Calculated properties

ordered Ta0.5Nb0.5As0.25P0.75 (space group Cm) / DFT-r2SCAN / computed energy gap 0.00 eV
ordered W0.5Mo0.5PI (space group Pmc2_1) / DFT (LDA) / computed energy gap 0.00 eV
Cd2AsCl (space group P3m1) / B3PW91 (remark: doubtful: the run may have ended in a false, metastable or unconverged electronic or spin state) / computed energy gap 0.47 eV
Mg2SnTiO6 (space group Pmm2) / HSEsol / computed energy gap 3.80 eV
ordered Na0.5Li0.5TaO3 (space group R3) / DFT-PBE / computed energy gap 3.35 eV
ordered PbHf0.5Ti0.5O3 (space group P4/mmm), at a pressure of 2 GPa / DFT-HSE06 / computed energy gap 2.83 eV
VCoSi (space group Pnma), -3% (100) biaxial strain / DFT (LDA) / computed energy gap 0.00 eV
InAlBN3 (space group P3m1) / GW (G0W0@PBE) / computed energy gap 1.95 eV
Ba2LaAg5S6 (space group C2/m), -1.2% (001) biaxial strain / HSE06@PBE / computed energy gap 2.30 eV
Ag5InAsO6 (space group P312) / DFT (LDA) / computed energy gap 0.00 eV
ordered Zn0.25Cd0.75O (space group P-43m), +0.75% uniaxial strain parallel to [001] / DFT-r2SCAN / computed energy gap 0.17 eV; vs experimental value: unstrained Zn0.25Cd0.75O (alloy, Fm-3m): optical gap = 2.8 eV
TaSn2S3Se3 (space group P3m1), at 1 GPa / DFT (LDA) / computed energy gap 0.00 eV
double perovskite Ba2FeMoO6 (space group Fm-3m), at 4 GPa / DFT-PBE / computed energy gap 0.00 eV
CdZnTe2 (space group P-4m2), +1.2% biaxial strain in the (110) plane / PBE0@PBE / computed energy gap 2.30 eV
Y2AsPO8 (space group I-4m2) / HSE06@PBE / computed energy gap 6.31 eV
ordered In0.75Al0.25P (space group I-42m) / HSE03 / computed energy gap 1.92 eV; vs experimental value: In0.75Al0.25P (alloy, P63mc): band gap = 2.05 eV (nanostructure, 300 K, cathodoluminescence)